| compound | space group | system | observed | functional | remark | result |
|---|---|---|---|---|---|---|
| As2BGa | P-4m2 | - | - | optB88-vdW | - | mean atomic volume 18.8 A^3/atom |
| niobium(IV) selenide | - | free-standing 2D crystal, ε_xx = +2%, other strain components zero, x ∥ shortest lattice vector | - | WC | - | work function φ 5.66 eV |
| ditantalum pentoxide | Cmmm | - | - | DFT (PBE) | doubtful | conduction-band effective mass 0.41 m_0 |
| Ba2O6PbZr | Fm-3m | - | - | PBE+rVV10L | doubtful | hole effective mass (harmonic mean over directions) 1.239 m_0 |
| GdCl3 | P63/m | +2% uniaxial strain along [0001] | unstrained GdCl3 (P63/m): volume 24.09 Å³/atom (diffraction) | DFT (PBEsol) | - | mean atomic volume 23.5 A^3/atom |
| ordered Mg0.5Cd0.5S | R3m | - | - | DFT (PBEsol) | - | a 4.065 Å; cell parameter along the c axis 19.82 Å; ρ_calc 3.527 g/cm3; ⟨d_NN⟩ 2.465 Å; shortest Mg–X distance (X in the first shell) 2.443 Å; maximum first-shell bond length around magnesium 2.461 Å |
| CHf2N2Zr | I4/mmm | (001) in-plane biaxial strain of -0.8% | - | WC | - | calculated electronic band gap 0.00 eV |
| AuCsSe | Cmcm | +2.4% strain applied along the [100] axis | unstrained AuCsSe (Cmcm): volume 35.34 Å³/atom (diffraction) | DFT (PBE) | - | mean atomic volume 40.3 A^3/atom |